{"formula": "MoPt2-type VNi₂", "case": "uniaxial [100] strain of -1%", "xc": "MEAM (force field)", "remark": "doubtful: it relaxed to a cell whose proportions differ from the given one's by over 8%", "strain energy [meV per atom]": 0.692, "uniaxial stress σ (positive in tension) [GPa]": -1.902}
{"formula": "SnGe₄Si", "sg": "C2", "xc": "GFN1-xTB (tight binding)", "softest optical mode frequency at q = 0 (negative if unstable) [cm-1]": 42.60}
{"formula": "bcc Nb", "case": "under an applied pressure of 6 GPa", "xc": "DFT (PBEsol)", "atomic volume [Å^3/atom]": 16.9, "measured": "Nb (Im-3m) at ambient pressure: volume = 18.07 Å³/atom (diffraction)"}
{"formula": "Ba₂BiTaO₆", "sg": "Pmm2", "xc": "DFT (r2SCAN)", "remark": "doubtful", "hole conductivity effective mass (directional harmonic mean) [mₑ]": 1.084}
{"formula": "In₂AsSb", "sg": "P4̄m2", "case": "(100) plane strained biaxially by -1.5%", "xc": "DFT-LDA", "strain energy [meV per atom]": 4.200, "mean in-plane stress (negative in compression) [GPa]": -1.499}
{"formula": "Zr₂NbO₆", "sg": "P3̄m1", "case": "+3% biaxial (0001) strain at constant perpendicular cell length", "xc": "DFT (PBE)", "average nearest-neighbor distance ⟨dNN⟩ [Å]": 2.209, "minimum distance from Nb to its nearest neighbors [Å]": 2.160, "longest center-to-vertex distance in the Nb coordination polyhedron [Å]": 2.229}
{"formula": "TlAl2CAs", "sg": "P4mm", "case": "on the lattice of TlAl2CP", "xc": "rev-vdW-DF2", "average nearest-neighbor distance ⟨dNN⟩ [Å]": 2.250, "⟨dNN⟩ (As site, 4-fold coordination) [Å]": 2.506}
{"formula": "LaSc₂SbO₆", "sg": "R32", "xc": "DFT (PBE)", "E_f [eV atom⁻¹]": -2.85}
{"formula": "SiC", "sg": "P6₃/mmc", "xc": "optB86b-vdW", "hole conductivity effective mass (directional harmonic mean) [mₑ]": 0.658, "measured": "SiC (α, hexagonal, P63mc): hole mass = 1 m_e"}
{"formula": "SrCaO₂", "sg": "R3̄m", "case": "under an applied pressure of 4 GPa", "xc": "DFT (PBE)", "ΔV/V [%]": -3.852}
{"formula": "Hf₂TiMoSi₄", "sg": "Pmmm", "case": "under an applied pressure of 3 GPa", "xc": "DFT (PBE)", "cell length a [Å]": 3.684, "unit-cell edge length b [Å]": 4.537, "cell parameter along the c axis [Å]": 7.515, "calculated density [g cm⁻³]": 8.107, "average nearest-neighbor distance ⟨dNN⟩ [Å]": 2.596, "minimum distance from Si to its nearest neighbors [Å]": 2.548}
{"formula": "calcite-type VBO₃", "case": "FM ordering", "xc": "vdW-DF-C09", "atomic volume [Å^3/atom]": 8.8, "measured": "VBO3 (R-3c): volume = 8.64 Å³/atom (diffraction)"}
{"formula": "Sn₃Sb₄", "sg": "P6₃/m", "xc": "PBE+D3(BJ)", "remark": "doubtful: it includes the strain energy of another functional's geometry", "E_f [eV atom⁻¹]": 0.26}
{"formula": "Pb3SiGe4", "sg": "P3m1", "case": "+1.5% uniaxial strain along [1-100]", "xc": "MACE-MPA-0 (machine-learned potential)", "atomic volume [Å^3/atom]": 29.7}
{"formula": "Zr3Sc", "sg": "Pm-3m", "case": "+1.12% shear strain between [110] and [001]", "xc": "DFT (PBEsol)", "DOS at the Fermi level [states/eV per atom]": 1.619}
{"formula": "Zn₂SnSiO₆", "sg": "R3", "xc": "rigid-ion Morse (force field)", "softest optical mode frequency at q = 0 (negative if unstable) [cm-1]": 135.2}
{"formula": "CdHgV2O7", "sg": "C2", "xc": "AM05", "electron band mass [mₑ]": 1.30}
{"formula": "marcasite FeS₂", "xc": "PET-MAD-S 1.6+D3(BJ) (machine-learned potential)", "remark": "without LO-TO splitting", "highest Γ-point phonon frequency [cm-1]": 457, "measured": "highest zone-centre phonon = 455 cm⁻¹ (Raman scattering)"}
{"formula": "Pb₅C₄Ge", "sg": "P3m1", "xc": "optB88-vdW", "remark": "doubtful: it includes the strain energy of another functional's geometry", "E_f [eV atom⁻¹]": 1.24}
{"formula": "TaW₃S₈", "sg": "Pmm2", "case": "(010) plane strained biaxially by +1%", "xc": "r2SCAN+D3(BJ)", "electronic density of states near the Fermi level (within about 0.4 eV) [states/eV per atom]": 0.196, "strain energy [meV per atom]": 3.188, "mean in-plane stress (negative in compression) [GPa]": 2.889}
{"formula": "tetragonal BaTiO₃", "sg": "P4mm", "xc": "hybrid DFT (HSE06)", "calculated Eg [eV]": 3.23, "measured": "band gap = 3.3 eV (tetragonal)"}
{"formula": "PbSnO₃", "sg": "P4mm", "xc": "DFT-LDA", "electron band mass [mₑ]": 0.28}
{"formula": "Tl₂AgTiF₆", "sg": "Fm3̄m", "xc": "DFT (PBEsol)", "remark": "doubtful: the cells may be in different spin or electronic states, so their differences needn't come from the stated change", "atomic volume [Å^3/atom]": 16.8}
{"formula": "β-HGaO₂", "case": "(001) plane strained biaxially by +2%", "xc": "DFT (PBEsol)", "calculated min. direct gap [eV]": 3.009, "measured": "HGaO2 (Pnma): band gap = 4.9 eV (nanostructure, UV-vis absorption)"}